## rhombohedral AlGa₂In₂P₅ in R3m, #160, at 1.5 GPa
PBE+D3 results
mean electron mass: 0.10 electron masses

## trigonal SnHfS₂Se₂ in P3m1, #156, uniaxial strain ε = -2.25% along [11-20]
r2SCAN+D3(BJ) results
lowest optical phonon at the zone centre (negative if imaginary): 18.64 cm⁻¹

## Fe2PtPd in Pmmm, on the lattice of Fe2PtNi
PBEsol results
net moment: 1.55 μB per atom

## rhombohedral ordered CdS₀.₅Se₀.₅ in R-3m, #166, +0.8% (0001) biaxial strain
PBE results
energy relative to the unstrained cell: 0.950 meV/atom
mean in-plane stress, positive in tension: 0.874 GPa

## hexagonal WO₂ in P6₃/mmc, #194
PBE+D3(BJ) results
mean electron mass: 0.57 electron masses

## monoclinic ordered Ga₁.₅Al₀.₅O₃ in Cm, #8, -3% (001) biaxial strain
PBEsol results
calculated smallest direct gap: 2.938 eV
observed: Ga1.5Al0.5O3 (alloy, monoclinic beta, C2/m): band gap 5.15 eV (film, XPS energy loss onset)

## rutile NbO2 in P42/mnm
vdW-DF-cx results
calculated band gap: 0.00 eV
observed: NbO2 (I41/a): band gap 0.88 eV

## hexagonal VCsBr₃ in P6₃/mmc, #194, +4.5% biaxial strain parallel to (10-10), zero out-of-plane strain
r2SCAN results
remark: not the ground state
net moment: 0.60 μB per atom